{"compound": "InLi2Pt", "space_group": "No. 216", "method": "r2SCAN meta-GGA", "formation energy [eV per atom]": -0.63}
{"compound": "GeLiZn", "space_group": "No. 129", "method": "r2SCAN+rVV10", "magnetic moment [μB per atom]": 0.00}
{"compound": "LaAlO3", "space_group": "I4/mcm", "method": "r2SCAN meta-GGA", "calculated least direct gap [eV]": 4.16, "measured": "LaAlO3 (R-3c): band gap = 5.6 eV (single crystal, optical measurement)"}
{"compound": "Ti4Mo2ZnGe", "space_group": "P4/mmm", "method": "r2SCAN meta-GGA", "formation energy [eV per atom]": -0.30}
{"compound": "delafossite CoCuO2", "system": "temperature: 300", "method": "r2SCAN meta-GGA", "lattice thermal conductivity in its best direction at 300 K by the Boltzmann equation in r2SCAN [W/(m K)]": 110.65, "lattice thermal conductivity in its worst direction at 300 K by the Boltzmann equation in r2SCAN [W/(m K)]": 106.75, "ratio of the best direction's lattice thermal conductivity to the worst's at 300 K by the Boltzmann equation in r2SCAN": 1.04, "mean lattice thermal conductivity with one isotope of each element at 300 K by the Boltzmann equation in r2SCAN [W/(m K)]": 110.51, "mean width of the phonons, as a share of their frequency, at 300 K by the Boltzmann equation in r2SCAN [%]": 1.3, "share of the lattice thermal conductivity that is tunnelling between modes at 300 K by the Boltzmann equation in r2SCAN [%]": 0.0}
{"compound": "BIr2Pt7", "space_group": "No. 160", "method": "r2SCANh", "largest atomic moment [μB]": 0.57, "magnetisation [T]": 0.31}
{"compound": "NaAsF6 (sodium hexafluoroarsenate(V))", "space_group": "No. 8", "method": "r2SCAN meta-GGA", "remark": "without LO-TO splitting", "highest zone-center phonon [cm⁻¹]": 680}
{"compound": "Mg2PtSi", "space_group": "No. 194", "method": "r2SCAN meta-GGA", "share of sunlight that a flat surface absorbs [%]": 52, "plasmonic quality −ε1/ε2 at 633 nm": 0.00, "reflectance at 633 nm [%]": 48, "transmittance of daylight through a film 10 nm thick [%]": 26, "contrast of the reflectance between polarisations at 633 nm [points]": 8, "ratio of the second-greatest to the greatest of the three principal plasma energies": 1}
{"compound": "Rb2HgCl4", "space_group": "P4/mmm", "method": "r2SCAN+rVV10 with independent particles and HSE06's gap, at long wavelengths", "long-wave birefringence by independent particles": 0.153, "long-wave refractive index by independent particles": 1.69}
{"compound": "K2PdBr4 (dipotassium tetrabromopalladate)", "space_group": "No. 123", "method": "a calculation of effective masses (r2SCAN on HSE06+D3's structure, without spin-orbit coupling)", "hole mass in the lightest direction [mₑ]": 1.67, "hole mass in the heaviest direction [mₑ]": 8.49, "holes' distance to the next band at their edge [eV]": 0.13, "electrons' least distance to the next band, among the states near their edge [eV]": 4.52, "holes' least distance to the next band, among the states near their edge [eV]": 0.00, "greatest mass of either carrier in any direction in r2SCAN [mₑ]": 8.49}
{"compound": "Br2I2In3Tl", "space_group": "No. 25", "method": "r2SCAN+rVV10", "density-of-states mass of the electrons [mₑ]": 0.42, "electron mass in the lightest direction [mₑ]": 0.17, "electron mass in the heaviest direction [mₑ]": 0.43, "electrons' distance to the next band at their edge [eV]": 0.76, "density-of-states mass of the holes [mₑ]": 0.80, "hole mass in the lightest direction [mₑ]": 0.15}
{"compound": "wurtzite-stannite CdCu2Se4Si", "method": "r2SCAN+rVV10", "calculated least direct gap [eV]": 0.82}